First-principles data

* monoclinic TiBeNd2O6 (C2/m): r²SCAN enthalpy of formation -3.37 eV/atom
* triclinic WSe3Cl (P-1): r²SCAN+rVV10 enthalpy of formation -0.41 eV/atom
* orthorhombic Pt2Li5 (Cmmm): PBE enthalpy of formation -0.45 eV/atom
* orthorhombic AlSr3P3 (Cmce): r²SCAN enthalpy of formation -1.26 eV/atom
* Sr2ScSn2 (Cmmm): PBE enthalpy of formation -0.62 eV/atom
* cubic InMgRbF6 (F-43m): r²SCAN enthalpy of formation -3.23 eV/atom
* beta-molybdenum monoboride: r²SCAN enthalpy of formation -0.51 eV/atom; vs observed: MoB (I41/amd): formation enthalpy -104 kJ/mol (at 298 K)
* cubic potassium hexafluoronickelate(IV) (K2NiF6) (Fm-3m), spin polarisation off: r²SCAN enthalpy of formation -2.50 eV/atom; vs observed: K2NiF6 (Fm-3m): formation enthalpy -1963 kJ/mol (at 298 K, by solution calorimetry)
* LaLuCu2 (Fm-3m): r²SCAN enthalpy of formation -0.15 eV/atom
* rhombohedral Al4NiGdGe2 (R-3m): r²SCAN enthalpy of formation -0.55 eV/atom
* tetragonal AuNa2 (I4/mcm): r²SCAN enthalpy of formation -0.28 eV/atom
* Y2ScPd (Pnma): PBE enthalpy of formation -0.45 eV/atom